Au1 Cu1 Li1 P1 Se4 (I4̄, #82) was studied in r2SCAN+SOC, where its calculated direct gap E_g,dir equals 0.672 eV.
As1 Cl1 Te1 (P3m1, #156) was studied in PET-MAD-S 1.6+D3(BJ) (machine-learned potential), where its volume per atom equals 26.7 Å³/atom.
Ge1 Pb1 Te4 (I422, #97) (-0.5% biaxial strain in the (001) plane) was studied in r2SCAN (remark: without LO-TO splitting), where its highest optical phonon frequency at Γ equals 177 cm^-1.
ordered Hf₀.₅Ti₀.₅Se₂ (P2/m, #10) (-1% biaxial strain in the (100) plane) was studied in rVV10, where its volume per atom equals 23.8 Å³/atom.
Within PBEsol, Cu1 Ta2 W2 (I4/mmm, #139) is found to have a formation energy per atom of 0.06 eV atom⁻¹.
Within revTPSS, ZrPd3 (Pm-3m) is found to have a volume per atom of 15.7 Å³/atom. Measurements on ZrPd3 (P63/mmc) find a volume of 15.74 Å³/atom (diffraction).
Within LAK, magnesium hexafluorostannate (MgSnF₆) (Fm3̄m, #225) is found to have a formation energy per atom of -3.27 eV atom⁻¹.
Within PBEsol, Ca2 N1 Ni1 Pt1 (P4/mmm, #123) is found to have a mass per unit volume of 6.840 g/cm³, an average nearest-neighbor distance ⟨d_NN⟩ of 2.285 Å, a lattice parameter a of 4.918 Å, a unit-cell edge length c of 3.492 Å and an average Ni-site bond length (2 nearest neighbors) of 1.746 Å.
Within PET-OMat-S (machine-learned potential), Al1 In3 N3 Sb1 (P3m1, #156) (remark: without LO-TO splitting) is found to have a highest optical phonon frequency at Γ of 678 cm^-1.
Within HSE06, Cl6 Cs2 Hg1 Sn1 (R3̄, #148) is found to have a calculated VBM–CBM gap of 1.14 eV.
Within r2SCAN, Mg2CdHgZnS5 (Cm) (remark: without LO-TO splitting) is found to have a highest optical phonon frequency at Γ of 357 cm^-1.
Within LDA, Al2 Cu1 Y1 Zn1 (I4mm, #107) is found to have a formation energy per atom of -0.47 eV atom⁻¹.
Ca2 Sr1 Te3 (P3̄m1, #164) was studied in HSE06 (remark: doubtful: it includes the strain energy of another functional's geometry), where its formation energy per atom equals -1.87 eV atom⁻¹.
Within BEEF-vdW, ordered Mg₀.₂₅Cd₀.₅Zn₀.₂₅Te (Cm, #8) is found to have an electron band mass of 0.09 m_0.
Within EAM (force field), Mo1 Ta2 Zr1 (P4/mmm, #123) (remark: doubtful: it relaxed to a cell whose proportions differ from the given one's by over 8%) is found to have a volume per atom of 18.2 Å³/atom.
Within MS2, In1 Ir1 S1 (Pmn2₁, #31) is found to have a formation energy per atom of -0.24 eV atom⁻¹.